First-principles data

- AlW3Mo4 in P2, +2.4% shear strain between [010] and [100]: EAM (force field) E_strained − E_unstrained 2.922 meV per atom, σ_shear 2.428 GPa
- Al3 Cu1 Pt1 in P3m1, +2% biaxial strain in (0001), no Poisson relaxation: EAM (force field) (remark: doubtful: it relaxed to a cell whose proportions differ from the given one's by over 8%) lowest optical phonon frequency at Γ (imaginary shown as negative) 57.06 cm-1
- Ba1 Mn2 O6 Sn1 in P4/mmm, at a pressure of 6 GPa: DFT-PBEsol magnetic moment per atom 0.6 μB/atom
- cubic K2SnBr6 in Fm-3m: DFT-PBEsol cell parameter a 10.52 Å, D_calc 3.860 g/cc, ⟨d_NN⟩ 2.857 Å, shortest Sn–X distance (X in the first shell) 2.611 Å, longest Sn bond length in the first coordination shell 2.611 Å; vs measured: a = 10.48 Å (K2PtCl6 type); K2SnBr6 (phase not stated): density = 3.783 g/cm³
- hexagonal gallium monosulfide, uniaxial strain ∥ [11̄00]: +1.5%: PBE+D3(BJ) E_strained − E_unstrained 1.394 meV per atom, axial stress under uniaxial loading (tensile positive) 1.514 GPa
- Ge2 Mo1 Si2 W1 in Cm, +2.4% isotropic strain within the (010) plane: DFT-r2SCAN longest Si bond length in the first coordination shell 2.829 Å, ε_⊥ (normal to the (010) plane) -1.142 %
- stannite-type copper magnesium tin selenide: LDA+U (remark: doubtful: the gap is so narrow that the bands may be crossed or inverted) calculated energy band gap 0.1 eV
- Au1 P1, two-dimensional crystal: DFT-r2SCAN (remark: doubtful) density of states at the Fermi level 0.477 states/eV per atom
- Ir1 O6 Ru1 V2 in R3: DFT-r2SCAN V/N 10 Å³/atom
- Hf1 O8 Ti3 in Cm, +2.4% isotropic strain within the (010) plane: SevenNet-l3i5+D3(BJ) (machine-learned potential) V/N 13 Å³/atom
- Y2O3 in P21/m: DFT-r2SCAN shortest O–X distance (X in the first shell) 2.189 Å, longest O bond length in the first coordination shell 2.699 Å
- rutile TiO2 in P42/mnm, -1.5% biaxial strain in the (110) plane: DFT (LDA) cell parameter a 4.534 Å, cell length c 2.879 Å, D_calc 4.483 g/cc, ⟨d_NN⟩ 1.915 Å, shortest O–X distance (X in the first shell) 1.906 Å, longest O bond length in the first coordination shell 1.961 Å; vs measured: unstrained TiO2 (rutile, P42/mnm): density = 4.25 g/cm³; unstrained TiO2 (tP6, P42/mnm): a = 4.59 Å
- Mg1 O3 Zn2 in Cm, -1% isotropic strain within the (001) plane: DFT-PBE cell parameter a 16.91 Å, lattice parameter b 3.265 Å, cell length c 5.300 Å, D_calc 4.609 g/cc, ⟨d_NN⟩ 1.987 Å, shortest Mg–X distance (X in the first shell) 1.970 Å
- ceria (CeO2) in Fm-3m, +1.5% uniaxial strain along [111]: DFT-PBE V/N 14 Å³/atom; vs measured: unstrained CeO2 (Fm-3m): volume = 13.19 Å³/atom (295 K, diffraction)
- HfZrN2 in P4/mmm, +2% uniaxial strain along [100], other dimensions held: DFT-PBEsol (remark: without LO-TO splitting) ω_max(Γ) 518 cm-1
- Na3SbS4 in I-43m, +2% uniaxial strain along [111]: DFT-PBEsol E_strained − E_unstrained 0.090 meV per atom, axial stress under uniaxial loading (tensile positive) 0.061 GPa
- B2 MgAg in Pm-3m, -1.5% biaxial strain in the (111) plane: DFT-PBEsol lowest optical phonon frequency at Γ (imaginary shown as negative) 206.2 cm-1
- Co3 Cu3 Nb1 Ta1 in P6̄m2: DFT-r2SCAN calculated energy band gap 0.0 eV
- Bi1 In1 Se2 in R3̄m: DFT-PBEsol ΔH_f -0.4 eV per atom
- Cd1 I1 Mn1 P1 in Cm, +1% isotropic strain within the (001) plane: DFT-PBEsol ε_⊥ (normal to the (001) plane) -0.576 %
- Co3 Ni1 Si8 in I4/mmm, -2% isotropic strain within the (001) plane: PET-OMat-S (machine-learned potential) E_strained − E_unstrained 6.393 meV per atom, average in-plane normal stress (+ tensile, − compressive) -3.929 GPa
- C1 Hf3 Mo3 N5 in P3m1: DFT (LDA) density of states within about 0.4 eV of the Fermi energy 0.503 states/eV per atom
- Ge1 Se6 Sn2 in P3̄1m, +2.4% isotropic strain within the (0001) plane: MACE-MPA-0+D3(BJ) (machine-learned potential) E_strained − E_unstrained 9.103 meV per atom, average in-plane normal stress (+ tensile, − compressive) 2.364 GPa
- Cl4 Cu1 In1 in P2/m, at a pressure of 8 GPa: B3LYP calculated energy band gap 2.7 eV